According to r2SCAN+rVV10, Cs<sub>2</sub>HgCl<sub>4</sub> (Ama2) has a volume of 37.3 Å³/atom. When Cs2HgCl4 (Pnma) is measured, the volume is 35.14 Å³/atom (diffraction).
At the r2SCAN+U level, Hg<sub>2</sub>NiWO<sub>6</sub> (P-1) shows a volume of 14.7 Å³/atom.
At the r2SCAN level, NaIr<sub>4</sub>CdGe<sub>4</sub> (P4/mmm) shows an energy of formation of -0.27 eV/atom.
At the r2SCAN level, BiF<sub>3</sub> (P6<sub>3</sub>/m) shows a volume of 15.1 Å³/atom. In the lab, BiF3 (Fm-3m) shows a volume of 12.10 Å³/atom (295 K, diffraction).
At the HSE06 level, Al<sub>2</sub>SiCN<sub>2</sub> (Cmc2<sub>1</sub>) shows a calculated least direct gap of 4.95 eV.
According to PBE, DyRhBe (P6<sub>3</sub>/mmc) has an energy of formation of -0.60 eV/atom.
According to r2SCAN+rVV10, K<sub>4</sub>SeS<sub>2</sub> (R-3m) (gap: G0W0, wavelength: 589, thickness: 500) has a calculated Kane energy of the transition across the least direct gap of 0.00 eV.
At the PBEsol level, Li<sub>3</sub>VO<sub>4</sub> (I-42m) shows a net moment of 0.00 μB/atom.
According to r2SCAN, ThCrAsO (P4/nmm) has an energy of formation of -2.12 eV/atom.
According to r2SCAN+rVV10, CsNaSiF<sub>6</sub> (F-43m) has a volume of 15.9 Å³/atom.
According to PBE, Cr<sub>3</sub>GeC (Cmcm) has a volume of 11.4 Å³/atom.
At the HSE06 level, KSbF6 (Fm-3m) shows a calculated least direct gap of 8.01 eV.
At the r2SCAN level, Sr<sub>2</sub>PbO<sub>4</sub> (Pbam) shows a density of 6.75 g/cm³, an energy above competing phases of -41 meV/atom and a cohesive energy of 4.81 eV/atom.
According to r2SCAN+rVV10, NaCuZrTe<sub>3</sub> (Pnma) has a calculated least direct gap of 0.16 eV.
At the r2SCAN level, LiHfSn (P63/mmc) shows a bulk modulus of 88 GPa.
At the r2SCAN+D4 level, Bi<sub>2</sub>O<sub>2</sub>Te (P-3m1) shows a volume of 20.9 Å³/atom.
At the r2SCAN level, MnGe (P6/mmm) shows a volume of 16.7 Å³/atom.
At the r2SCAN+rVV10 level, CH<sub>3</sub>I (Pnma) shows a calculated least direct gap of 3.68 eV.
At the PBE level, Cs<sub>4</sub>GeS<sub>4</sub> (P4<sub>2</sub>/nmc) shows an energy of formation of -1.06 eV/atom.
According to r2SCAN+D4, Ag<sub>5</sub>BiS<sub>4</sub> (Cmc2<sub>1</sub>) has an energy of formation of -0.19 eV/atom.
According to HSE06, K2CuNiCl6 (P21/c) has a calculated least direct gap of 2.46 eV.
According to r2SCAN, Mn<sub>2</sub>CoNi (P4/mmm) has a largest atomic moment of 3.42 μB, a magnetisation of 2.20 T, a size of the spin polarisation at Fermi level of 78 % and a lead of parallel spins over the best other order of 110 meV per magnetic atom.
According to r2SCAN, La<sub>5</sub>S<sub>8</sub>I<sub>15</sub> (P1) has a volume of 41.0 Å³/atom.
At the r2SCAN level, Nd<sub>2</sub>SnS<sub>5</sub> (Pbam) shows an energy of formation of -1.70 eV/atom.
According to r2SCAN linear response, LiMnAs (P4/nmm) has a Curie-Weiss temperature by linear response of -3119 K.
At the r2SCAN+rVV10 level, K<sub>2</sub>PtSe<sub>2</sub> (Immm) shows a net moment of 0.00 μB/atom.
According to r2SCAN+rVV10, Rb<sub>2</sub>CuInBr<sub>6</sub> (Fm-3m) has a density of 4.61 g/cm³, an energy above competing phases of 30 meV/atom and a cohesive energy of 3.01 eV/atom.
According to optB86b-vdW, ZrH<sub>2</sub>I<sub>2</sub> (C2/m) has a net moment of 0.00 μB/atom.
According to r2SCAN, KPt<sub>4</sub>As<sub>2</sub> (R-3m) has a net moment of 0.00 μB/atom.
According to r2SCAN+rVV10, Cu<sub>2</sub>Hg<sub>3</sub>S<sub>2</sub>Cl<sub>6</sub> (P-1) has an energy of formation of -0.62 eV/atom.
According to r2SCAN, RbNdBeO<sub>3</sub> (P6<sub>3</sub>/mmc) (remark: 4f moments left out) has a net moment of 0.00 μB/atom.
At the HSE06 level, AgAlAsCl7 (P63mc) shows a calculated least direct gap of 3.99 eV.